Calculated properties

Calculations on Hf2O8TiV (Cm, No. 8) with MACE-MPA-0+D3(BJ) (machine-learned potential) (remark: without LO-TO splitting) yield a top zone-centre optical mode of 875 cm-1.

With AM05, we obtain for α-cadmium sulphate (biaxial ε_∥ = +3%, (001) plane) (remark: without LO-TO splitting) a top zone-centre optical mode of 1078 cm-1.

Calculations on CdHg3O6Zn2 (P3m1, No. 156) with SevenNet-l3i5 (machine-learned potential) (remark: without LO-TO splitting) yield a top zone-centre optical mode of 511 cm-1.

Calculations on Hf2NbSi8Ti (Pmm2, No. 25) with MACE-MPA-0 (machine-learned potential) (remark: without LO-TO splitting) yield a top zone-centre optical mode of 440 cm-1.

With PBEsol, we obtain for B20 nickel monosilicide (remark: without LO-TO splitting) a top zone-centre optical mode of 386 cm-1. Measurements on NiSi (Pnma) find a highest zone-centre phonon of 398 cm⁻¹ (film, Raman scattering at room temperature).

Calculations on zinc tin phosphide (ZnSnP2) (P-4m2, No. 115) with optB88-vdW (remark: without LO-TO splitting) yield a top zone-centre optical mode of 317 cm-1.

Calculations on Mo3ReS5Se3 (Pm) with GFN1-xTB (tight binding) (remark: doubtful: it relaxed to a cell whose proportions differ from the given one's by over 8%; without LO-TO splitting) yield a top zone-centre optical mode of 389 cm-1.

With rigid-ion Morse (force field), we obtain for zinc chromite (ZnCr2O4) (I4_1/amd, No. 141) (remark: doubtful; without LO-TO splitting) a top zone-centre optical mode of 846 cm-1. Measurements on ZnCr2O4 (cubic spinel, Fd-3m) find a highest zone-centre phonon of 688 cm⁻¹ (single crystal, 300 K, Raman scattering).

With MACE-MPA-0 (machine-learned potential), we obtain for L12 Co3Pd (remark: without LO-TO splitting) a top zone-centre optical mode of 211 cm-1.

With PET-OMat-S (machine-learned potential), we obtain for In4Ni (I4/mmm, No. 139) (remark: without LO-TO splitting) a top zone-centre optical mode of 144 cm-1.

Calculations on cubic lithium bismuthide (biaxial ε_∥ = +2.4%, (001) plane) with CHGNet 0.3.0 (machine-learned potential) (remark: without LO-TO splitting) yield a top zone-centre optical mode of 287 cm-1.

With r2SCAN, we obtain for ordered AlP0.5As0.5 (R3m, No. 160) (remark: without LO-TO splitting) a top zone-centre optical mode of 422 cm-1.